Compound  Space group  Case  measured  Theory  Remark  Result
YSc2BN4  I4/mmm  -  -  DFT (r2SCAN)  doubtful: the gap is so narrow that the bands may be crossed or inverted  computed direct band gap 0.076 eV
orthorhombic potassium metatantalate  No. 63  -  KTaO3 (cubic perovskite, Pm-3m): density 7.022 g/cm³ (calculated from crystal structure)  DFT (r2SCAN)  -  ρ 4.443 g cm⁻³; nearest-neighbor distance averaged over all atoms 2.028 Å; lattice parameter a 7.726 Å; lattice constant b 8.992 Å; c lattice constant 5.768 Å; d_min(Ta–any atom) 1.784 Å
tetragonal CoPd6Si  No. 123  -  -  DFT (PBEsol)  -  near-Fermi-level density of states (DOS, window half-width ≈ 0.4 eV) 1.035 states/eV per atom; maximum atom-resolved spin moment 2.100 Bohr magnetons
orthorhombic TaNb2N3  No. 38  +1.5% uniaxial strain along [010]  -  MACE-MPA-0 (machine-learned potential)  -  cell volume per atom 11.0 A^3/atom
orthorhombic HfZrTi2O8  No. 21  -  -  HSE03  -  computed energy gap 3.44 eV
trigonal Sn5S3Se7  No. 156  +3% biaxial strain in the (0001) plane  -  r2SCAN+D3(BJ)  -  cell volume per atom 26.0 A^3/atom
rhombohedral GaAl6As7  No. 160  +2.25% shear strain between [0001] and [1-100]  -  DFT (PBE)  -  hole effective mass (harmonic mean over directions) 0.209 mₑ; strain energy 1.335 meV per atom; shear stress 0.812 GPa
rhombohedral TaCr3Si4  No. 146  +2% uniaxial strain along [0001]  -  DFT (PBEsol)  -  computed energy gap 0.00 eV
tetragonal MnNi2Sb  No. 131  -  -  DFT (PBEsol)  not the ground state  near-Fermi-level density of states (DOS, window half-width ≈ 0.4 eV) 0.600 states/eV per atom; spin polarisation of the electronic states near the Fermi level -10.19 %; maximum atom-resolved spin moment 3.563 Bohr magnetons
monoclinic Ir4Pd4GeSi7  No. 6  -  -  SCAN  -  near-Fermi-level density of states (DOS, window half-width ≈ 0.4 eV) 0.215 states/eV per atom
wurtzite boron monophosphide  No. 186  -  BP (F-43m): shear modulus 136 GPa, Young's modulus 324 GPa  DFT (LDA)  -  G_VRH 168.3 GPa; aggregate Young's modulus Y (VRH) 382.4 GPa; elastic stiffness c11 425.0 GPa; elastic stiffness c12 65.75 GPa; elastic stiffness c13 29.01 GPa
tetragonal hafnium(IV) oxide  No. 137  -2% biaxial strain in the (110) plane  unstrained HfO2 (P21/c): volume 11.53 Å³/atom (diffraction)  DFT (PBE)  -  cell volume per atom 10.9 A^3/atom
HfTiSi2  Cmmm  -  -  LAK  -  near-Fermi-level density of states (DOS, window half-width ≈ 0.2 eV) 0.503 states/eV per atom
alpha-elemental boron  -  -2.4% biaxial strain in the (10-10) plane, other dimensions held  unstrained B (β-rhombohedral, R-3m): static permittivity 10.6 (DC)  DFT (PBEsol)  -  εs 9.7
rock salt lanthanum monosulphide  No. 225  at 2 GPa  -  PBEsol+SOC  -  near-Fermi-level density of states (DOS, window half-width ≈ 0.2 eV) 0.572 states/eV per atom; Fermi-surface average of vF 6.921 10⁵ m/s
rhombohedral WTi3C4  No. 166  +2% biaxial strain in the (0001) plane  -  DFT (PBEsol)  -  near-Fermi-level density of states (DOS, window half-width ≈ 0.2 eV) 0.293 states/eV per atom; strain energy 14.55 meV per atom; mean in-plane stress σ∥ (positive = tensile) 11.40 GPa
rhombohedral manganese metatitanate  No. 161  -1.5% biaxial strain in the (0001) plane  unstrained MnTiO3 (R-3): volume 10.89 Å³/atom (diffraction)  DFT (PBE)  -  cell volume per atom 10.7 A^3/atom
orthorhombic Pd2InSb  No. 31  -  -  PET-OMAD-S (machine-learned potential)  -  E_f -0.49 eV/atom
orthorhombic AuPtAl4  No. 66  -  -  PET-OMat-S (machine-learned potential)  -  G_VRH 22.81 GPa; aggregate Young's modulus Y (VRH) 64.22 GPa
rhombohedral Ge7Si3  No. 160  -1% uniaxial strain along [11-20]  -  DFT (PBEsol)  doubtful: the gap is so narrow that the bands may be inverted  CBM effective mass 0.28 mₑ
hexagonal WSTe  No. 187  at 6 GPa  -  optB88-vdW  -  cell volume per atom 20.4 A^3/atom
hexagonal MgHfSi  No. 194  -  -  PET-MAD-S 1.6 (machine-learned potential)  -  min. optical phonon freq. at Γ (imag. as negative) 133.5 1/cm
tetragonal ZnFeO2  No. 123  -  -  PET-OMat-S (machine-learned potential)  -  min. optical phonon freq. at Γ (imag. as negative) 115.2 1/cm
CsSnI2Br perovskite  No. 123  -  CsSnI2Br (alloy, Pm-3m): band gap 1.41 eV (film, 295 K, diffuse reflectance)  DFT (PBEsol)  doubtful: the gap is so narrow that the bands may be crossed or inverted  computed direct band gap 0.093 eV